Computed values

Formula  Space group  System  Functional  Result  lab value
Ca₄Pd₃Ge  Pmn2₁  -  r2SCAN  volume 24.2 Å³/atom  -
KC₆F  P6̄m2  -  r²SCAN+rVV10  volume 12.0 Å³/atom  -
K2InH2(BH4)  P21/c  -  r²SCANh  calculated least direct gap 1.86 eV; density 2.07 g/cm³; energy above competing phases 29 meV/atom  -
VCl2·2H2O  C2/m  -  r²SCAN+rVV10  largest atomic moment 2.20 μB; magnetisation 0.00 T; lead of parallel spins over the best other order -38 meV per magnetic atom  -
CaEu₄O₅  I4/m  -  r2SCAN  net moment 2.80 μB/atom  -
Ba2CoSbO6  C2/m  -  r2SCAN  largest atomic moment 2.89 μB; magnetisation 0.00 T; lead of parallel spins over the best other order -29 meV per magnetic atom  -
Na2MnCl4  Pbam  -  r²SCAN+U  volume 22.6 Å³/atom  volume 22.66 Å³/atom (diffraction)
LiNiFeF6  Cm  -  PBE  largest atomic moment 3.86 μB; magnetisation 0.34 T; lead of parallel spins over the best other order -53 meV per magnetic atom  -
LiLa₂Al  Fm3̄m  -  r2SCAN  net moment 0.00 μB/atom  -
MnP-type IrSi  Pnma  -  PBE  net moment 0.00 μB/atom  -
cadmium metavanadate  Cm  -  r²SCAN+rVV10  net moment 0.00 μB/atom  -
LiCuMnTe₂  Fdd2  -  a study of an altermagnet's splitting in HSE06 (with r²SCAN's k-mesh correction)  mean altermagnetic splitting in HSE06 0.068 eV  -
Mn2CrWO6  P1  -  r²SCAN+U  energy of formation -2.12 eV/atom  -
GaIrI₆  F222  -  HSE06  calculated least direct gap 1.63 eV  -
RaWO4  P4/nbm  no spin  r2SCAN  shear modulus 21.8 GPa; Young's modulus 57.8 GPa  -
Tl₂CuMnFeS₄  P4₂22  -  r²SCAN+rVV10  spin polarisation of a current along its best direction 0.0 %; largest altermagnetic splitting 0.00 eV; mean altermagnetic splitting 0.000 eV; lead of the best altermagnetic order over the best other -0.4 meV per magnetic atom  -
Ba₂Cr₄SiAs₃  P4mm  -  PBE  density 5.66 g/cm³; energy above competing phases 216 meV/atom; cohesive energy 3.77 eV/atom; states at Fermi level 0.64 per eV per atom  -
BaYCuSe3  Cmcm  -  r2SCAN  volume 25.9 Å³/atom  -
KVO3  Pma2  -  r²SCAN+rVV10  energy of formation -2.53 eV/atom  KVO3 (orthorhombic, Pbcm): formation enthalpy -1170 kJ/mol
NaVF3  Pnma  -  r²SCAN+U+rVV10  density 3.63 g/cm³; energy above competing phases -12 meV/atom  -
Ba3Nb2O8  R-3  -  r2SCAN  density 5.31 g/cm³; cohesive energy 6.37 eV/atom  -
Co₃O₂(BO₃)  P2/m  -  r²SCAN+U  volume 9.2 Å³/atom  Co3O2(BO3) (Pbam): volume 9.47 Å³/atom (diffraction)
Gd₃Mg₄Ag₂  P6̄  -  PBE  net moment 2.55 μB/atom  -
CsNi₂Se₂  I4/mmm  double counting: fixed, kelvin: 600  PBEsol+DMFT at 600 K with a fixed double counting  magnetic ions' share of the states at the poorer edge of the gap by DMFT, taken as 0 if there is no gap or a wide band sets it 0.0 %  -